Neutral Mo on the Co site (Mo<sub>Co</sub>) in TaMoRh<sub>3</sub>Co<sub>3</sub> (P-6m2) (24-atom simulation cell) was studied in r²SCAN, where its electronic DOS in a window of about ±0.4 eV centered on the Fermi energy equals 0.724 states/eV per atom, its spin polarization near the Fermi level equals -23.50 %, its total spin magnetic moment of the cell equals 9.657 μ_B and its largest atomic spin magnetic moment equals 1.457 μ_B.
Within vdW-DF-C09, LiSr<sub>4</sub>Ta<sub>3</sub>O<sub>12</sub> (Im-3m) (remark: doubtful: it includes the strain energy of another functional's geometry) is found to have a formation energy from the elements of -3.29 eV atom⁻¹.
Ag on the Ti site (Ag<sub>Ti</sub>) in columbite titania (Ag doping level: 25%) was studied in r²SCAN, where its calculated maximum bandgap in the neighbourhood of the Fermi energy equals 1.512 eV and its calculated occupied-unoccupied gap equals 0.000 eV. As measured, TiO2 (Pbcn) has an optical gap of 3.18 eV (nanostructure, roughly, taken as an indirect gap, at an unstated temperature, by EELS and diffuse reflectance, on a nanocrystalline powder).
MnGa2S2Se2 (P1) was studied in LDA, where its largest atomic spin magnetic moment equals 4.341 μ_B.
Neutral interstitial Y (Y<sub>i</sub>) in YCoBN (P4/nmm) (32-site supercell, all Δμ = 0 relative to the elemental phases) was studied in HSE06 (remark: doubtful: it includes the strain energy of another functional's geometry), where its formation energy E<sub>f</sub> equals 8.74 eV.
Within MACE-MPA-0 (machine-learned potential), Zn on the Li site (Zn<sub>Li</sub>) (site 2 of 2) in CsLi<sub>2</sub>YBr<sub>6</sub> (P1) (1 out of 6) is found to have a substitution energy E<sub>sub</sub> of 2.85 eV.
CoNi<sub>6</sub>Sb (P4/mmm) was studied in r²SCAN, where its unit cell dimension a equals 3.605 Å, its lattice constant c equals 7.169 Å, its ρ<sub>calc</sub> equals 9.497 g/cm^3, its average nearest-neighbor distance equals 2.486 Å and its mean interatomic distance between nickel and its 12 nearest neighbouring atoms equals 2.545 Å.
Neutral Pt on the Ga site (Pt<sub>Ga</sub>) (site 2 of 2) in MgPt<sub>12</sub>Ga<sub>3</sub> (P4/mmm) (32-site supercell, all Δμ = 0 relative to the elemental phases) was studied in r2SCAN+SOC (remark: doubtful: it includes the strain energy of another functional's geometry), where its formation energy E<sub>f</sub> equals 2.03 eV.
Sr<sub>2</sub>FeO<sub>3</sub> (Immm) was studied in PBEsol, where its net magnetization equals 0.42 μ_B/atom.
Within HSE06, CaMg<sub>4</sub>Pd<sub>2</sub> (P4<sub>2</sub>/mnm) is found to have a calculated bandgap energy of 0.00 eV.
Within r²SCAN, Ni<sub>5</sub>Co<sub>6</sub> (C2/m) is found to have a net magnetization of 1.31 μ_B/atom.
Within HSE06, Ba<sub>2</sub>SrCl<sub>6</sub> (Immm) is found to have a calculated direct gap E<sub>g</sub>,dir of 6.795 eV.
Within HSE06, the (001) surface of CaMg3Zn (P21/m) (7.8 Å film) (remark: doubtful) is found to have an electronic DOS in a window of about ±0.2 eV centered on the Fermi energy of 0.418 states/eV per atom.
the cesium strontium bromide(11-20) surface (R3c) (12.5 Å thick film) was studied in HSE06, where its calculated direct gap E<sub>g</sub>,dir equals 5.294 eV.
Ru on the Si site (Ru<sub>Si</sub>) in CdI2-type silicon disulfide (1 out of 9) was studied in r2SCAN+D3(BJ), where its unit cell dimension a equals 3.301 Å, its lattice constant c equals 5.770 Å, its average distance from the impurity site to the 6 nearest atoms equals 2.353 Å and its volume change per atom equals 0.267 %.
Within HSE06, β-CaB<sub>2</sub>H<sub>8</sub> (P4<sub>2</sub>/m) is found to have a unit cell dimension a of 6.814 Å and a lattice constant c of 4.365 Å. In the lab, it shows a = 6.947, c = 4.366 Å (β).
Within PBEsol, BeHg<sub>4</sub>Se<sub>5</sub> (I-4) is found to have a formation energy from the elements of -0.31 eV atom⁻¹.
Within HISS, Ge at the Si position (GeSi) (next to 1 Ir, 4 Ni and 4 Pd) in IrPdNi₂Si₂ (P4mm) (substituted fraction x = 1/8) is found to have an electronic DOS in a window of about ±0.4 eV centered on the Fermi energy of 0.250 states/eV per atom.
Within PBEsol, neutral Ru on the Ge site (Ru<sub>Ge</sub>) in NbRuGe (P-6m2) (36-site supercell, all Δμ = 0 relative to the elemental phases) (remark: doubtful) is found to have a formation energy E<sub>f</sub> of 2.03 eV.
the Sr<sub>2</sub>P(001) surface (Fd-3m) (6.2 Å thick film) was studied in r²SCAN, where its calculated bandgap energy equals 0.00 eV.
Ge substituting for Ti (14-fold site) in Ti (P6/mmm) (1 in 36) was studied in r2SCAN+D3(BJ)-ATM, where its electronic DOS in a window of about ±0.4 eV centered on the Fermi energy equals 0.989 states/eV per atom.
Within PBEsol, the Sc<sub>3</sub>As<sub>2</sub>(010) surface (Pnma) (3.9 Å thick film) is found to have a surface formation energy of 1.55 J/m^2.
Within r²SCAN, the SrZn<sub>2</sub>Sn<sub>2</sub>(010) surface (P2<sub>1</sub>/m) (4.5 Å thick film) is found to have a surface formation energy of 0.65 J/m^2.
Within PBEsol, hexagonal InGaO<sub>3</sub> is found to have a unit cell dimension a of 3.326 Å and a lattice constant c of 12.05 Å. Measurements on InGaO3 (P63/mmc) find a = 3.31, c = 12.039 Å (database record of J. Inorg. Nucl. Chem. 30).